First-principles data

Task: estimate the HSE06 result for W$_2$TaSi$_2$C$_5$ (space group P3m1).
Answer: calculated bandgap 0.0 eV

Q: What does LDA give for In3Al2P3As2 (space group R3m)?
A: The cell volume per atom is 24 A^3/atom.

Q: What does r²SCAN give for Ba$_3$SiO$_5$ (space group I4/mcm)?
A: The static k value is 23.

Q: What does GGA-PBEsol give for AgPdH$_3$ (space group P6$_3$/mmc)?
A: The electronic density of states near the Fermi level (within about 0.2 eV) is 0.137 states/eV per atom.

As measured, SeO2 (P42/mbc) has a volume of 14.75 Å³/atom (286 K, diffraction).
Task: estimate the HSE06+D3(BJ) result for alpha-SeO$_2$.
Answer: cell volume per atom 14 A^3/atom

Experiment gives Mg2TiO4 (Fd-3m) a formation enthalpy of -2165 kJ/mol (298 K).
Task: estimate the r²SCAN result for Mg$_2$TiO$_4$ (space group P$\bar{3}$m1).
Answer: formation energy per atom -3.1 eV atom⁻¹

Task: estimate the GGA-PBEsol result for Mg$_2$CdSe$_3$ (space group Cc).
Answer: static k value 8

Q: What does HSE06+D3(BJ) give for Bi$_3$SbSe$_2$Te$_4$ (space group R3m) (+1.5% uniaxial strain along [1-100])?
A: The calculated bandgap is 0.6 eV.